Sn4Zn4AsP5Sb2 (P1)
functional: DFT (r2SCAN)
volume: 24.9 Å3/atom

Ga2In2PSb3 (P3m1)
functional: PET-OMat-S (machine-learned potential)
volume: 30.7 Å3/atom

MnCoNiSe3 (P21/m)
functional: rVV10
remark: doubtful
volume: 18.6 Å3/atom

orthorhombic Sb2Se3 (Pnma)
functional: PET-OMAD-S+D3(BJ) (machine-learned potential)
volume: 24.6 Å3/atom
experimental value: volume = 26.92 Å³/atom (diffraction)

TlHF2 (C2/m)
functional: DFT (PBEsol)
volume: 19.1 Å3/atom

BiSF (P6_3mc)
functional: DFT (r2SCAN)
volume: 21.8 Å3/atom

ZnYMg (P-62m)
functional: DFT (r2SCAN)
volume: 22.6 Å3/atom

Li4OCl2 (I4/mmm)
functional: DFT-LDA
volume: 12.3 Å3/atom

Zr2CoNiGe2 (P-4m2)
functional: SevenNet-0 (machine-learned potential)
volume: 15.9 Å3/atom

ScYO4 (Cm)
functional: hybrid DFT (HSE06)
volume: 11.7 Å3/atom

Zn5MgNi4Sr2 (Cmmm)
functional: DFT (r2SCAN)
volume: 17.0 Å3/atom

SnAg2Au2 (C2/c)
functional: hybrid DFT (HSE06)
volume: 18.7 Å3/atom

GaIn4B3Sb8 (P3m1)
functional: PET-OMAD-S (machine-learned potential)
volume: 26.8 Å3/atom

ZrTi2Ir (Ama2)
functional: DFT (PBEsol)
volume: 16.6 Å3/atom

SnAgCuS2Se (P2_1)
functional: DFT (r2SCAN)
volume: 23.2 Å3/atom

RhNi4 (I4/m)
functional: SevenNet-0 (machine-learned potential)
volume: 11.6 Å3/atom